Simulation summary

BeRh6ZrSc [F-43m]
functional: r²SCAN
shear modulus: 92 GPa
Young's modulus: 240 GPa

ReBiO4 [Cmcm]
functional: r²SCAN
shear modulus: 69 GPa
Young's modulus: 180 GPa

Fe2LiCsO4 [Pma2]
functional: r²SCAN
computed smallest direct band-gap energy Eg,dir: 2.59 eV

Au2HgTeS [P31]
functional: r²SCAN+rVV10
mean atomic volume: 28 Å^3/atom

CrFeK6S6 [Cm]
functional: r²SCAN
mean atomic volume: 28 Å^3/atom

Mn2NaRbO4 [Pmn21]
functional: a learned potential, which relaxed it where DFT didn't
volume of the structure optimised with an ML potential alone: 12.58 Å^3/atom
E_form (relaxed and evaluated with an ML potential): -1.953 eV atom⁻¹
ML-potential energy above competing phases at the potential's own optimised structure: 53 meV atom⁻¹

KBa2GdSe4 [I4/mmm]
functional: r²SCAN+rVV10
mean atomic volume: 33 Å^3/atom

LaPbO2Cl [Cmcm]
functional: r²SCANh
formation energy: -2.6 eV atom⁻¹

CsPF6 [Fm-3m]
functional: r²SCAN0
computed smallest direct band-gap energy Eg,dir: 10.65 eV
calculated density: 2.37 g/cc
signed distance to the hull of all other phases (positive above): 35 meV atom⁻¹

Co2AsO6 [C2/m]
functional: r²SCAN
magnetization M: 0.1 Bohr magnetons per atom

In2Eu3C2 [I4/mmm]
functional: r²SCAN
magnetization M: 3.2 Bohr magnetons per atom

alphaII-vanadyl phosphate
functional: r²SCAN+rVV10
mean atomic volume: 11 Å^3/atom
measured: VO(PO4) (Pnma): volume 11.87 Å³/atom (diffraction)

MnCs2GeCl6 [Fm-3m]
functional: r²SCAN
magnetization M: 0.0 Bohr magnetons per atom

AlIn2I7 [P1]
functional: the learned potential PET-MAD
E(lowest other structure found) − E(crystal) from an ML potential at its own optimized geometries: -23 meV atom⁻¹

Ga6Fe6Hf [Immm]
functional: r²SCAN
calculated density: 8.60 g/cc
signed distance to the hull of all other phases (positive above): -35 meV atom⁻¹
cohesive energy: 4.20 eV atom⁻¹
N(EF): 0.37 per eV per atom

Mo2VN3 [P-62m]
functional: r²SCAN
formation energy: -0.7 eV atom⁻¹